Simulation summary

AlHg2LiO4 (space group No. 13) was studied in a learned potential, on slabs that it relaxed and DFT didn't, where its Wulff-averaged surface energy from slabs optimized by a machine learning interatomic potential without DFT relaxation equals 0.87 J/m^2, its relative area of the predominant {hkl} family on the equilibrium crystal shape (ECS), from MLIP-optimized slabs without DFT reoptimization equals 21 %, its Wulff shape flatness (MLIP-relaxed slabs, no DFT relaxation) equals 1.26, its elongation of the equilibrium crystal shape from slabs relaxed with a machine-learned potential rather than DFT equals 1.37 and its Wulff shape sphericity (MLIP-relaxed slabs, no DFT relaxation) equals 0.91. AlGeS3 (space group No. 148) was studied in DFT-HSE06, where its computed minimum direct band gap equals 3.01 eV. Within DFT-r2SCAN, the (0001) surface of Ti9In4C6 (space group R-3m) is found to have a vacuum work function of 4.19 eV. In the lab, WN (phase not stated) shows a formation enthalpy of -0.124 eV/atom. NbO-type WN was studied in the RPA on formation and cohesion (on r²SCAN's orbitals), where its formation energy in the random phase approximation equals -0.35 eV atom⁻¹ and its atomisation energy per atom within the random phase approximation (RPA) equals 6.95 eV atom⁻¹. Within RPBE, a (100) slab of Ti6Sc2N7 (space group No. 225) is found to have a ΔE_O (RPBE) of -2.16 eV. As_Se in ordered MgTe0.5Se0.5 (space group No. 122) was studied in r²SCAN, against HSE06's band edges, where its donor level below the CBM equals 2.70 eV, its acceptor transition level relative to the valence band maximum equals 1.14 eV, its distance of the deepest charge transition level from the closer band edge equals 1.14 eV, its acceptor-related emission peak energy equals 1.62 eV and its classical capture barrier equals 1.43 eV. Within DFT-r2SCAN, the (100) surface of Os2GaAl3 (space group Amm2) (remark: may be polar) is found to have a surface energy per unit area of 2.04 J/m^2. Within DFT-r2SCAN, Ir8Pd3Hg4Ga3Al6 (space group Pmm2) is found to have a magnetic moment of 0.00 μ_B/atom. The (2-1-13) surface of KNa11Rh6F36 (space group R3) was studied in DFT-r2SCAN (remark: may be polar), where its surface energy per unit area equals 0.29 J/m^2. The (0001) surface of AlGeSe (space group R-3m) (against: TiO2) was studied in HSE06, as a correction to r²SCAN+rVV10, where its HSE06 ionization potential equals 4.73 eV and its HSE06 electron affinity equals 3.35 eV. TiSr2LiN3 (space group No. 129) was studied in DFT-HSE06, where its computed minimum direct band gap equals 0.53 eV. IrLa3O6 (space group No. 206) was studied in DFT-HSE06, where its computed minimum direct band gap equals 1.87 eV and its density equals 7.28 g cm⁻³. Al15MgCu5Li12Se7S25 (space group No. 1) was studied in DFT-r2SCAN, where its compression modulus equals 52 GPa. YBa26O26N (space group No. 164) was studied in DFT-r2SCAN, where its shear elastic modulus equals 36 GPa and its modulus of elasticity equals 93 GPa. RbLa3In2Te3 (space group P3m1) was studied in r²SCAN+rVV10, where its density equals 5.83 g cm⁻³, its cohesion energy equals 4.33 eV atom⁻¹ and its Fermi-level density of states equals 0.26 per eV per atom. Within DD-RSH-CAM, MgSO4 (space group Cmcm) is found to have a computed bandgap energy of 10.70 eV. Within DFT-HSE06, BeMg2S3 (space group No. 36) is found to have a magnetic moment of 0.00 μ_B/atom. Hf5Si3N (space group No. 193) was studied in DFT-PBEsol, where its shear elastic modulus equals 121 GPa and its modulus of elasticity equals 295 GPa. Within DFT-r2SCAN, Cu2Hg2Zn (space group I4/mmm) is found to have a magnetic moment of 0.00 μ_B/atom. Within r²SCANh, IrMn11Se12 (space group No. 12) is found to have a heat of formation of -0.94 eV atom⁻¹. Within DFT-r2SCAN, MnLi31O8Cl16 (space group No. 99) (remark: the magnetic order is undecided) is found to have a magnetic moment of 0.07 μ_B/atom. Re2Sc5O12 (space group No. 12) was studied in DFT-r2SCAN, where its heat of formation equals -3.07 eV atom⁻¹. TiCa4N4 (space group No. 63) was studied in DFT-r2SCAN, where its computed bandgap energy equals 2.18 eV. As measured, IrTe2 (C2/m) has a band gap of 0 eV (a metal, no gap). Within DFT-PBEsol, 1T-IrTe2 is found to have a computed bandgap energy of 0.00 eV. Within DFT-r2SCAN, Fe3Ti2Sb2 (space group No. 160) is found to have a volume of 15.2 A^3/atom. Within r²SCAN+rVV10, AlLaN2 (space group No. 152) is found to have a computed bandgap energy of 2.89 eV. Within r²SCAN+rVV10, VCs3Se4 (space group No. 62) is found to have a volume of 37.1 A^3/atom. Within DFT-HSE06, B3S3Cl3 (space group No. 176) is found to have a computed bandgap energy of 4.75 eV. SrAlGeH (space group P3m1) was studied in DFT-r2SCAN, where its volume equals 19.4 A^3/atom. ordered Li4Sr1.5Ca1.5Si2N6 (space group No. 1) (pH: 7) was studied in a Pourbaix diagram (r²SCAN, with tabulated energies of ions and oxides), where its aqueous decomposition free energy ΔG_pbx at 1.23 V and pH 7 equals 3.23 eV atom⁻¹, its atomic fraction lost to dissolution or gas evolution at pH 7 and 1.23 V (excluding O and H) equals 100 % and its volume ratio of oxygen-containing solid products to the parent phase at pH 7 and 1.23 V equals 0.0. Within DFT-PBEsol, Sn2AlNi2 (space group No. 164) is found to have a magnetic moment of 0.00 μ_B/atom. Cr2TeO6 (space group P42/mnm) was studied in DFT-HSE06, where its computed bandgap energy equals 3.63 eV.